Computed values

According to hybrid DFT (HSE06), Li2MnZrSe4 [P2/m] (ferromagnetically ordered) has a maximum local spin moment of 4.494 μ_B.
According to r2SCAN-L, RuGaF6 [R-3] has a maximum local spin moment of 0.864 μ_B.
At the B1WC level, ReTe2Cl12 [P-1] (uniaxial strain ε = -1.2% along [001]) shows a maximum local spin moment of 2.404 μ_B.
At the DFT (r2SCAN) level, Sr2VO3 [C2/m] (remark: doubtful) shows a maximum local spin moment of 2.179 μ_B.
According to r2SCAN+D3(BJ), HfZrMoTiO8 [P222] (+1.6% [010] uniaxial strain, lateral dimensions fixed) has a maximum local spin moment of 1.192 μ_B, a strain-induced change in total energy of 3.028 meV per atom and a uniaxial normal stress (compression negative) of 5.583 GPa.
According to r2SCAN0, Ag2CrGaO4 [C2/m] has a maximum local spin moment of 2.891 μ_B.
At the DFT (r2SCAN) level, VAu4 [C2/m] (+2.4% shear deformation between [010] and [100]) (remark: doubtful: the result may have an error that comes from the set-up or the analysis) shows a maximum local spin moment of 2.432 μ_B. When unstrained VAu4 (I4/m) is measured, the ordered moment is 1 μB (for V, pulsed-field magnetization).
According to HSE12s, VPt2S6 [P-3m1] (external pressure of 8 GPa) has a maximum local spin moment of 1.335 μ_B.
At the DFT (r2SCAN) level, lead ferrotantalate [Pmm2] (+2% [001] uniaxial strain, lateral dimensions fixed) (remark: not the ground state) shows a maximum local spin moment of 4.111 μ_B. Measurements on unstrained Pb2FeTaO6 (alloy, R3m) find an ordered moment of 3.08 μB (for Fe, 10 K, neutron powder diffraction).
At the r2SCAN+D3(BJ) level, oxygen [R-3m] (external pressure of 1.5 GPa) shows a maximum local spin moment of 0.833 μ_B and a median ħω of optical transitions of 15.14 eV.
At the DFT-LDA level, KTlMnSnI6 [R3] (on the lattice of TlAgMnSnI6) shows a maximum local spin moment of 4.359 μ_B.
At the hybrid DFT (HSE06) level, Cu2MnHfS4 [I-42m] shows a maximum local spin moment of 4.451 μ_B.
According to HSE06+D3(BJ), MnO4 [P2/m] (antiferromagnetic order between adjacent (001) planes) has a maximum local spin moment of 2.817 μ_B.
At the DFT (r2SCAN) level, Zn2MnWO6 [P21/c] shows a maximum local spin moment of 4.398 μ_B.
At the DFT (PBEsol) level, Co2Pt [Cmcm] (spins parallel) shows a maximum local spin moment of 1.726 μ_B, a D(E) averaged from about 0.4 eV below to about 0.4 eV above EF of 0.898 states/eV per atom and a spin polarization near the Fermi level of -53.49 %.
At the PBEsol+SOC level, CuMnO2 [P-1] (uniaxial strain ε = +2% along [100]) shows a maximum local spin moment of 3.530 μ_B and a maximum magnitude of the site-projected orbital moment of 0.017 μ_B. In experiments on unstrained CuMnO2 (triclinic low-temperature crednerite (C-1 setting), P-1), the ordered moment is 3.03 μB (for Mn, 4 K, neutron powder diffraction).
According to PBEsol+SOC, CoNi3 [P-6m2] has a maximum local spin moment of 1.691 μ_B and a maximum magnitude of the site-projected orbital moment of 0.070 μ_B. Experiment gives CoNi3 (alloy, Fm-3m) an ordered moment of 1.9 μB (for Co, neutron diffuse scattering).
At the hybrid DFT (HSE06) level, Ba3Gd2Se6 [I4/mmm] shows a maximum local spin moment of 6.873 μ_B.
At the DFT (r2SCAN) level, ZnCrSi4O10 [P4/ncc] shows a maximum local spin moment of 3.269 μ_B.
At the PBEsol+SOC level, KGdO2 [R-3m] shows a maximum local spin moment of 6.730 μ_B and a maximum magnitude of the site-projected orbital moment of 0.019 μ_B.
According to HSE06+D3(BJ), LiCoCl3 [Cmc21] has a maximum local spin moment of 2.645 μ_B.
According to r2SCAN+rVV10, LiFeI4 [P2/m] (antiferromagnetic order between adjacent (001) planes) (remark: doubtful: a label or description may not fit the structure that was computed) has a maximum local spin moment of 3.782 μ_B and a total energy with respect to the ferromagnetically initialised solution of -18.67 meV per Fe atom.
At the PBEsol+SOC level, C12H36Cl12O6S6Tc3 [P-1] (external pressure of 3 GPa) shows a maximum local spin moment of 2.251 μ_B and a maximum magnitude of the site-projected orbital moment of 0.035 μ_B.
At the r2SCAN+rVV10 level, VPtS4 [P-3m1] shows a maximum local spin moment of 1.297 μ_B.
According to hybrid DFT (HSE06), CaReF6 [R-3] (uniaxial strain ε = -1.6% along [0001]) has a maximum local spin moment of 2.697 μ_B and a median ħω of optical transitions of 13.59 eV.
According to PBE+U, CaV3O6 [R3m] has a maximum local spin moment of 1.710 μ_B.
At the hybrid DFT (HSE06) level, HgVC4N4S4 [I-4] shows a maximum local spin moment of 1.648 μ_B.
At the PBEsol+U+SOC level, praseodymium oxysulphide [P-3m1] (+1% biaxial strain parallel to (11-20)) shows a maximum local spin moment of 1.853 μ_B and a maximum magnitude of the site-projected orbital moment of 2.068 μ_B.
At the SCAN level, CrPt2In [P4/mmm] ((001) plane strained biaxially by +2.4%, remaining dimensions unchanged) shows a maximum local spin moment of 3.766 μ_B.
At the hybrid DFT (HSE06) level, RbMnCl3 [P4/mbm] (spins 120° spiral) shows a maximum local spin moment of 4.574 μ_B and an energy difference ΔE with respect to the FM-initialised solution of -20.96 meV per Mn atom. Measurements on RbMnCl3 (phase not stated) find an ordered moment of 3.9 μB (for Mn, 4.2 K, from (100)+(003)+(101) magnetic lines, neutron diffraction).
According to ωB97X, GdAgS2 [R-3m] has a maximum local spin moment of 6.841 μ_B.
According to hybrid DFT (HSE06), K4NiO4 [C2/m] has a maximum local spin moment of 1.017 μ_B.